Crystal & Symmetry & Case & Functional & Remark & Result & lab value \\
\hline
rock-salt silver(I) chloride & Fm-3m & at 1 GPa & GFN1-xTB (tight binding) & - & volume 21 Å³/atom & AgCl (Fm-3m) at ambient pressure: volume = 21.33 Å³/atom (diffraction) \\
chalcopyrite silver aluminium selenide & I-42d & at 1.5 GPa & DFT (PBE) & - & lattice constant a 5.982 Å; lattice constant c 11.00 Å; density 4.940 g/cm³; mean distance to the nearest neighbour 2.468 Å; shortest distance from Al to its first shell of neighbours 2.407 Å; longest distance from Al to its first shell of neighbours 2.407 Å & AgAlSe2 (I-42d) at ambient pressure: a = 5.95, c = 10.71 Å (experiment); AgAlSe2 (chalcopyrite, I-42d) at ambient pressure: density = 5.07 g/cm³ (X-ray) \\
Nb$_2$ZrHfO$_8$ & Pmm2 & -0.5% biaxial strain in the (001) plane & PW91 & - & energy relative to the unstrained cell 0.873 meV/atom; mean in-plane stress, positive in tension -2.723 GPa & - \\
Pt$_2$ZrCo$_2$ & I4/mmm & - & MACE-MPA-0 (machine-learned potential) & without LO-TO splitting & highest zone-center phonon 186 cm-1 & - \\
tungsten telluride & - & ultrathin sheet, +2% biaxial strain in its plane & HSE06@PBE & - & calculated band gap 1.4 eV & - \\
Hf3TiSe8 & C2/m & on the lattice of Hf3ZrSe8 & TPSS & - & calculated band gap 0.0 eV & - \\
CaF2-type cobalt disilicide & - & +1.5% uniaxial strain along [110] & GFN1-xTB (tight binding) & without LO-TO splitting & highest zone-center phonon 337 cm-1 & - \\
NiAl5 & C2/m & +1.5% biaxial strain in the (001) plane & DFT (r2SCAN) & - & volume 15 Å³/atom & - \\
cadmium telluride & Fm-3m & on the lattice of MnTe & PET-OMat-S (machine-learned potential) & without LO-TO splitting & highest zone-center phonon 135 cm-1 & unstrained CdTe (F-43m): highest zone-centre phonon = 141 cm⁻¹ (Raman scattering) \\
gallium(III) nitride & - & ultrathin sheet & DFT (PBEsol) & - & ionization potential 5.4 eV & - \\
tantala & Pmmn & +0.75% uniaxial strain along [010] & GLLB-SC & - & calculated band gap 4.5 eV & unstrained Ta2O5 (phase not stated): band gap = 4.0 eV \\
SbBN$_2$ & Pmmn & at 4.5 GPa & rev-vdW-DF2 & - & calculated band gap 0.0 eV & - \\
ordered ZnS$_{0.6}$Se$_{0.4}$ & R3m & +2% uniaxial strain along [1-100], other dimensions held & DFT (PBE) & - & mean distance to the nearest neighbour 2.399 Å; shortest distance from Zn to its first shell of neighbours 2.364 Å; longest distance from Zn to its first shell of neighbours 2.499 Å & - \\
InScY$_2$N$_4$ & C2/m & +1% biaxial strain in the (100) plane & DFT (LDA) & - & volume 13 Å³/atom & - \\
ordered Ga$_{0.6}$In$_{0.4}$N & R-3m & - & MACE-MPA-0 (machine-learned potential) & - & volume 11 Å³/atom & - \\
FeCo & P-6m2 & +4.5% shear strain between [0001] and [11-20] & DFT (PBE) & not the ground state & density of states within about 0.2 eV of the Fermi level 1.516 states/eV per atom; spin polarisation near the Fermi level -69.98 %; largest spin moment on one atom 2.439 μB; energy relative to the unstrained cell 1.325 meV/atom; shear stress 0.606 GPa & unstrained Fe0.5Co0.5 (alloy): ordered moment = 2.9 μB (for Fe, neutron diffraction) \\